Calculated properties

BEEF-vdW run on AgCu intermetallic (space group P6_3/mmc) finished: V/N = 18.0 Å³ per atom
PBEsol run on Au2CrO2 (gold chromium oxide) (space group P-3m1), (0001) in-plane biaxial strain of -0.5% finished: V/N = 12.7 Å³ per atom
PBEsol run on NaSnH (sodium tin hydride) (space group P2_1/m) finished: V/N = 20.8 Å³ per atom
PBEsol run on La2Pd4Pt3AuAg2 (space group Pm) finished: V/N = 18.1 Å³ per atom
EAM (force field) run on TiAgCu4 intermetallic (space group F-43m) finished: V/N = 13.9 Å³ per atom
PBEsol run on high-pressure clinoenstatite (MgSiO3) (space group C2/c), -0.75% biaxial strain in the (001) plane finished: V/N = 10.0 Å³ per atom; vs experiment: unstrained MgSiO3 (Pbca): volume 10.42 Å³/atom (diffraction)
PBEsol run on 2H-SiGe finished: V/N = 21.2 Å³ per atom
PBEsol run on TaAu3 intermetallic (space group Pmmn) finished: V/N = 16.9 Å³ per atom